Simulation summary

formula  space group  case  functional  result  lab value
orthorhombic WMo3Te8  Imm2, No. 44  uniaxially strained by +1% along [001]  rev-vdW-DF2  unit-cell parameter a 3.528 angstrom; lattice parameter b 28.07 angstrom; unit-cell edge length c 6.184 angstrom; theoretical density 8.093 g/cm³; mean nearest-neighbour (NN) spacing 2.733 angstrom; d_min(Mo–first shell) 2.732 angstrom  -
tetragonal LaYAl2O6  I-42m, No. 121  -  DFT (PBEsol)  unit-cell parameter a 5.257 angstrom; unit-cell edge length c 7.538 angstrom; theoretical density 6.022 g/cm³; mean nearest-neighbour (NN) spacing 1.993 angstrom  -
MgMnGeO4  Pnma  -  PBE+U  unit-cell parameter a 10.78 angstrom; lattice parameter b 6.243 angstrom; unit-cell edge length c 5.009 angstrom  -
orthorhombic WPt  Pmma, No. 51  -  r2SCAN meta-GGA  unit-cell parameter a 4.491 angstrom; lattice parameter b 2.742 angstrom; unit-cell edge length c 4.974 angstrom; theoretical density 20.55 g/cm³; mean nearest-neighbour (NN) spacing 2.742 angstrom; d_min(Pt–first shell) 2.742 angstrom  -
orthorhombic Cu5NiSn2  Pmm2, No. 25  uniaxially strained by -1.2% along [001]  r2SCAN meta-GGA  unit-cell parameter a 4.311 angstrom; lattice parameter b 5.363 angstrom; unit-cell edge length c 4.742 angstrom; theoretical density 9.297 g/cm³; mean nearest-neighbour (NN) spacing 2.602 angstrom; d_min(Cu–first shell) 2.560 angstrom  -
HfTi4N5  Immm  at 4 GPa  DFT (PBE)  unit-cell parameter a 3.038 angstrom; lattice parameter b 4.301 angstrom; unit-cell edge length c 15.20 angstrom; theoretical density 7.356 g/cm³; mean nearest-neighbour (NN) spacing 2.122 angstrom; d_min(Hf–first shell) 2.151 angstrom  -
orthorhombic PdNiGeSi  Pmm2, No. 25  -  DFT (PBE)  unit-cell parameter a 3.331 angstrom; lattice parameter b 3.373 angstrom; unit-cell edge length c 4.984 angstrom; theoretical density 7.884 g/cm³; mean nearest-neighbour (NN) spacing 2.389 angstrom; d_min(Pd–first shell) 2.399 angstrom  -
monoclinic CaTiCl5  C2/c, No. 15  uniaxially strained by +0.75% along [001]  DFT (PBEsol)  unit-cell parameter a 10.93 angstrom; lattice parameter b 7.754 angstrom; unit-cell edge length c 9.322 angstrom; theoretical density 2.443 g/cm³; mean nearest-neighbour (NN) spacing 2.427 angstrom; d_min(Ti–first shell) 2.338 angstrom  -
matlockite-type BaFI  P4/nmm, No. 129  uniaxially strained by -2.25% along [110]  DFT (PBE)  unit-cell parameter a 4.562 angstrom; unit-cell edge length c 8.990 angstrom; theoretical density 5.028 g/cm³; mean nearest-neighbour (NN) spacing 2.989 angstrom; d_min(Ba–first shell) 2.695 angstrom; maximum first-shell bond length around barium 2.695 angstrom  BaFI (P4/nmm): density 5.45 g/cm³ (Eu-doped); unstrained BaFI (E0_1 type, P4/nmm): a = 4.66, c = 7.95 Å
Sb2S3  -  2D sheet, +2% in-plane uniaxial strain perpendicular to the shortest lattice vector  DFT (PBEsol)  unit-cell parameter a 3.789 angstrom; lattice parameter b 10.92 angstrom; mean nearest-neighbour (NN) spacing 2.498 angstrom; z_max − z_min of the atomic positions 4.866 angstrom; d_min(Sb–first shell) 2.426 angstrom; maximum first-shell bond length around antimony 2.885 angstrom  -
orthorhombic Sn2ZrTiO6  Amm2, No. 38  under biaxial strain of -1.5% in the (001) plane  r2SCAN meta-GGA  unit-cell parameter a 7.721 angstrom; lattice parameter b 5.728 angstrom; unit-cell edge length c 6.142 angstrom; theoretical density 5.776 g/cm³; mean nearest-neighbour (NN) spacing 1.958 angstrom; d_min(Sn–first shell) 2.170 angstrom  -
ScTaGa2As2  F222  +1% biaxial strain in the (100) plane  DFT (PBEsol)  unit-cell parameter a 5.055 angstrom; lattice parameter b 8.841 angstrom; unit-cell edge length c 9.055 angstrom; theoretical density 8.456 g/cm³; mean nearest-neighbour (NN) spacing 2.686 angstrom; d_min(Ta–first shell) 2.715 angstrom  -
monoclinic GdAgGe2O6  C2/c, No. 15  -  PBE+U  unit-cell parameter a 10.66 angstrom; lattice parameter b 10.09 angstrom; unit-cell edge length c 5.725 angstrom; cell angle beta (conventional cell) 107.8 °  -
AuLiAl4  Cccm  -  DFT (PBEsol)  unit-cell parameter a 4.948 angstrom; lattice parameter b 8.898 angstrom; unit-cell edge length c 8.753 angstrom; theoretical density 5.375 g/cm³; mean nearest-neighbour (NN) spacing 2.599 angstrom  -
hexagonal WMoTe4  P-6m2, No. 187  under biaxial strain of +1.6% in the (0001) plane  rev-vdW-DF2  unit-cell parameter a 3.607 angstrom; unit-cell edge length c 13.99 angstrom; theoretical density 8.328 g/cm³; mean nearest-neighbour (NN) spacing 2.751 angstrom; d_min(Mo–first shell) 2.749 angstrom; maximum first-shell bond length around molybdenum 2.749 angstrom  -
monoclinic YSc3Al2N6  C2, No. 5  under biaxial strain of -1% in the (001) plane  DFT (PBE)  unit-cell parameter a 5.478 angstrom; lattice parameter b 9.290 angstrom; unit-cell edge length c 5.538 angstrom; theoretical density 4.558 g/cm³; mean nearest-neighbour (NN) spacing 2.131 angstrom; d_min(N–first shell) 2.040 angstrom  -
orthorhombic LaSbN2I2  Pmm2, No. 25  external pressure of 2 GPa  PBE+D3(BJ)  unit-cell parameter a 3.816 angstrom; lattice parameter b 4.129 angstrom; unit-cell edge length c 9.582 angstrom; theoretical density 5.968 g/cm³; mean nearest-neighbour (NN) spacing 2.492 angstrom; d_min(Sb–first shell) 2.124 angstrom  -
rhombohedral In3AlP4  R3m, No. 160  -  DFT (PBEsol)  unit-cell parameter a 4.084 angstrom; unit-cell edge length c 40.04 angstrom; theoretical density 4.267 g/cm³; mean nearest-neighbour (NN) spacing 2.472 angstrom  -
orthorhombic In4Al2P3As3  Pmm2, No. 25  -  DFT (PBEsol)  unit-cell parameter a 4.123 angstrom; lattice parameter b 4.141 angstrom; unit-cell edge length c 17.50 angstrom; theoretical density 4.617 g/cm³; mean nearest-neighbour (NN) spacing 2.497 angstrom  -
lautite (CuAsS)  Pnma, No. 62  under biaxial strain of +1% in the (010) plane  r2SCAN meta-GGA  unit-cell parameter a 11.45 angstrom; lattice parameter b 3.740 angstrom; unit-cell edge length c 5.463 angstrom; theoretical density 4.841 g/cm³; mean nearest-neighbour (NN) spacing 2.279 angstrom; d_min(S–first shell) 2.276 angstrom  CuAsS (Pnma): a = 11.347, b = 3.753, c = 5.453 Å (298 K, diffraction, on the paper's own axes); unstrained CuAsS (lautite, Pna21): density 4.9 g/cm³
SnGe  P3m1  -1.2% uniaxial strain along [0001]  DFT (PBEsol)  unit-cell parameter a 4.321 angstrom; unit-cell edge length c 14.05 angstrom; theoretical density 5.595 g/cm³; mean nearest-neighbour (NN) spacing 2.600 angstrom; d_min(Ge–first shell) 2.484 angstrom; maximum first-shell bond length around germanium 2.641 angstrom  -
L10 FePt  -  -  DFT-LDA  unit-cell parameter a 2.660 angstrom; unit-cell edge length c 3.691 angstrom; theoretical density 15.96 g/cm³; mean nearest-neighbour (NN) spacing 2.635 angstrom; d_min(Fe–first shell) 2.635 angstrom; maximum first-shell bond length around iron 2.660 angstrom  a = 2.722, c = 3.7 Å (diffraction); FePt (tetraferroplatinum, tetragonal, P4/mmm): density 15.16 g/cm³
monoclinic Pt5Pd2NiSi8  Pm, No. 6  uniaxially strained by -1.2% along [010]  DFT (PBE)  unit-cell parameter a 6.025 angstrom; lattice parameter b 3.527 angstrom; unit-cell edge length c 11.20 angstrom; theoretical density 10.27 g/cm³; mean nearest-neighbour (NN) spacing 2.418 angstrom; d_min(Pt–first shell) 2.373 angstrom  -
monoclinic SnSi3CGe3  Cm, No. 8  -  DFT (PBEsol)  unit-cell parameter a 7.662 angstrom; lattice parameter b 7.599 angstrom; unit-cell edge length c 6.485 angstrom; theoretical density 4.660 g/cm³; mean nearest-neighbour (NN) spacing 2.138 angstrom; cell angle beta (conventional cell) 125.2 °  -
trigonal PdNi  P-3m1, No. 164  under biaxial strain of -1% in the (0001) plane  DFT (PBEsol)  unit-cell parameter a 2.619 angstrom; unit-cell edge length c 8.488 angstrom; theoretical density 10.87 g/cm³; mean nearest-neighbour (NN) spacing 2.506 angstrom; d_min(Ni–first shell) 2.408 angstrom; maximum first-shell bond length around nickel 2.619 angstrom  -
monoclinic KNaMn2F6  P21/m, No. 11  -  PBE+U  unit-cell parameter a 5.855 angstrom; lattice parameter b 8.391 angstrom; unit-cell edge length c 5.859 angstrom; cell angle beta (conventional cell) 90.00 °  -
tetragonal Cu2NI  I-4m2, No. 119  external pressure of 6 GPa  DFT-LDA  unit-cell parameter a 3.490 angstrom; unit-cell edge length c 11.63 angstrom; theoretical density 6.283 g/cm³; mean nearest-neighbour (NN) spacing 1.970 angstrom; d_min(I–first shell) 2.513 angstrom; maximum first-shell bond length around iodine 2.513 angstrom  -
beta-Zr2N2S  -  -  DFT-LDA  unit-cell parameter a 3.571 angstrom; unit-cell edge length c 12.62 angstrom; theoretical density 5.777 g/cm³; mean nearest-neighbour (NN) spacing 2.241 angstrom; d_min(Zr–first shell) 2.108 angstrom; maximum first-shell bond length around zirconium 2.161 angstrom  a = 3.602, c = 12.817 Å (powder, diffraction)
rhombohedral Ru4Pd3  R3, No. 146  external pressure of 10 GPa  DFT (PBE)  unit-cell parameter a 7.121 angstrom; unit-cell edge length c 6.616 angstrom; theoretical density 12.41 g/cm³; mean nearest-neighbour (NN) spacing 2.630 angstrom; Pd-site bond length averaged over the 12 nearest neighbours 2.704 angstrom  -
tetragonal In3GaAl2Sb6  P-4m2, No. 115  under biaxial strain of -2% in the (001) plane  DFT (PBEsol)  unit-cell parameter a 4.399 angstrom; unit-cell edge length c 19.29 angstrom; theoretical density 5.334 g/cm³; mean nearest-neighbour (NN) spacing 2.694 angstrom; d_min(Sb–first shell) 2.656 angstrom; maximum first-shell bond length around antimony 2.789 angstrom  -
rhombohedral Ga5PAs4  R3m, No. 160  under biaxial strain of +1% in the (0001) plane  DFT (PBEsol)  unit-cell parameter a 4.011 angstrom; unit-cell edge length c 48.40 angstrom; theoretical density 5.018 g/cm³; mean nearest-neighbour (NN) spacing 2.430 angstrom; d_min(P–first shell) 2.359 angstrom; maximum first-shell bond length around phosphorus 2.425 angstrom  -
rhombohedral BaTiO3  -  -  DFT (PBE)  unit-cell parameter a 5.739 angstrom; unit-cell edge length c 7.085 angstrom; theoretical density 5.748 g/cm³; mean nearest-neighbour (NN) spacing 2.055 angstrom; d_min(Ti–first shell) 1.870 angstrom; maximum first-shell bond length around titanium 1.870 angstrom  a = 5.656, c = 6.953 Å (diffraction); BaTiO3 (tetragonal, P4mm): density 6.06 g/cm³ (single crystal, 299 K)